* 19H-SiC (space group P3m1), +4.5% uniaxial strain along [0001], other dimensions held: DFT-PBEsol mean electron effective mass 0.41 electron masses [experiment: unstrained SiC (α, P63mc): electron mass 0.6 m_e (averaged effective mass)]
* natrite (sodium carbonate), (001) in-plane biaxial strain of -0.75%: DFT-PBE lattice constant a 8.891 Å, lattice constant b 5.300 Å, lattice constant c 6.189 Å, density 2.469 g/cm³, mean distance to the nearest neighbour 1.687 Å, shortest distance from O to its first shell of neighbours 1.300 Å [experiment: Na2CO3 (C2/m): a = 8.905, b = 5.237, c = 6.045 Å (on the paper's own axes); unstrained Na2CO3 (C2/m): density 2.532 g/cm³ (at STP)]
* Rh2NiCu (space group Cm), under uniaxial strain of -0.75% in the [100] direction: DFT-PBE density of states within about 0.2 eV of the Fermi level 1.438 states/eV per atom, mean Fermi velocity 2.041 10⁵ m/s
* BaMnAsCl (space group Cm), (001) in-plane biaxial strain of +2.4%: rev-vdW-DF2 longest distance from As to its first shell of neighbours 2.661 Å, strain normal to the (001) plane -2.010 %